DFT results

According to PET-OMat-S (machine-learned potential), Ni2STe (P-4m2) has a lowest optical phonon at the zone centre (negative if imaginary) of 70.69 cm⁻¹. At the DFT (PBEsol) level, Cd2STe (I-42d) (remark: without LO-TO splitting) shows a highest zone-center phonon frequency of 269 cm⁻¹. According to r2SCAN meta-GGA, AlInTiY (P4mm) (remark: not the ground state; doubtful) has a largest spin moment on one atom of 1.137 μB. According to MACE-MPA-0 (machine-learned potential), Al2CuRh (P4/mmm) has a formation energy of -0.67 eV per atom. At the WC level, AlGaNa2O4 (I-4) shows a volume of 12.7 Å³ per atom. At the SevenNet-l3i5 (machine-learned potential) level, As4Au4GeSn3 (P1) shows a shear modulus (Hill average) of 12.51 GPa, a Young's modulus (Hill average) of 34.25 GPa, a highest zone-centre vibration of the computed cell of 236.9 cm⁻¹, an energy of mixing from AuSnAs and AuGeAs in the C2 structure of 2.893 meV/atom, a Poisson's ratio (Hill average) of 0.369 and a longitudinal speed of sound in a polycrystal of 2.729 km/s. According to r2SCAN meta-GGA, Ti5TaAl2C4 (P-3m1) has a density of states within about 0.4 eV of the Fermi level of 0.327 states/eV per atom. According to DFT (PBEsol), H2Rb2Te (C2/c) ((100)-plane biaxial strain: +0.8%) has a volume of 30.0 Å³ per atom. At the rVV10 level, SSeTi (Pmn2_1) shows a density of states within about 0.4 eV of the Fermi level of 0.323 states/eV per atom. According to PET-OMAD-S (machine-learned potential), MnCo (Pmma) has a lowest optical phonon at the zone centre (negative if imaginary) of 166.7 cm⁻¹. According to r2SCAN meta-GGA, CN2OZr4 (P2/m) has a resistivity at 300 K of 21.2 μΩ cm. At the DFT (PBEsol) level, TaIrCu4 (F-43m) shows a volume of 12.4 Å³ per atom. At the PET-OMAD-S (machine-learned potential) level, HfRuSi (Pnma) (remark: without LO-TO splitting) shows a highest zone-center phonon frequency of 402 cm⁻¹. According to GFN1-xTB (tight binding), titanium triselenide (P2_1/m) (remark: doubtful) has a density of states within about 0.4 eV of the Fermi level of 0.536 states/eV per atom and a highest zone-centre vibration of the computed cell of 286.9 cm⁻¹. According to HSE06 hybrid DFT, Ba2CN2F2 (P-3m1) has a calculated band gap of 4.67 eV. At the rigid-ion Morse (force field) level, O5Sr2Zn3 (Immm) shows a lowest optical phonon at the zone centre (negative if imaginary) of 70.30 cm⁻¹. According to DFT (PBEsol), NbRu2 (P-6m2) has a density of states within about 0.2 eV of the Fermi level of 1.014 states/eV per atom, a shear modulus (Hill average) of 70.81 GPa, a Young's modulus (Hill average) of 195.2 GPa, an elastic constant C11 of 373.8 GPa, an elastic constant C12 of 241.5 GPa and an elastic constant C13 of 173.2 GPa. At the SevenNet-l3i5 (machine-learned potential) level, MgOSc3 (Pmmm) (remark: doubtful: it relaxed to a cell whose proportions differ from the given one's by over 8%) shows a bulk modulus of 74 GPa. At the DFT (PBEsol) level, HfPd2Si (P6_3/mmc) (constrained to the HfPd2Al lattice) shows a resistivity from phonons at 300 K (in the basal plane) of 32.34 μΩ cm, a resistivity from phonons at 300 K (along c) of 113.6 μΩ cm, an electron-phonon coupling constant λ of 0.691 and an electrons' mean free path at 300 K of 4.629 nm. At the DFT (PBEsol) level, LiNbO3-type zinc metastannate (R3c) (+1.5% uniaxial strain parallel to [0001]) shows a lowest optical phonon at the zone centre (negative if imaginary) of 105.5 cm⁻¹. According to PBEsol+D3(BJ), AgCs5I4 (I4/mmm) has a formation energy of -1.41 eV per atom. According to r2SCAN meta-GGA, BLiSe2 (I-42d) (external pressure of 3 GPa) has a volume of 17.0 Å³ per atom. At the LAK level, Cd2Te3Zn (Cmc2_1) (remark: doubtful: it includes the strain energy of another functional's geometry) shows a formation energy of -0.60 eV per atom. At the SevenNet-0 (machine-learned potential) level, BaOPb3Sb2 (I4mm) shows a formation energy of -0.60 eV per atom. According to PET-MAD-S 1.6 (machine-learned potential), Au2InY2 (Cmmm) has a formation energy of -0.87 eV per atom. According to DFT (PBEsol), Ga3P2Sb (Cm) (constrained to the Ga3As2Sb lattice) has a lowest optical phonon at the zone centre (negative if imaginary) of 52.06 cm⁻¹. At the DFT (PBEsol) level, Ba2O6TaTl (Fm-3m) shows a lowest optical phonon at the zone centre (negative if imaginary) of -112.3 cm⁻¹. At the AM05 level, MoTaTiW (Cmm2) shows a density of states within about 0.2 eV of the Fermi level of 1.093 states/eV per atom and a mean Fermi velocity of 3.823 10⁵ m/s. At the HSE06 hybrid DFT level, AlCTi2 (R3m) shows a volume of 13.7 Å³ per atom. At the PET-OMat-S (machine-learned potential) level, AsMg2P3Si2 (C2) shows a lowest optical phonon at the zone centre (negative if imaginary) of 102.5 cm⁻¹. According to DD-r²SCANH, BaZnO2 (R-3m) has a calculated smallest direct gap of 5.860 eV. According to r2SCAN meta-GGA, cubic scandium nitride has a volume of 11.5 Å³ per atom. When it is measured, the volume is 11.46 Å³/atom (diffraction).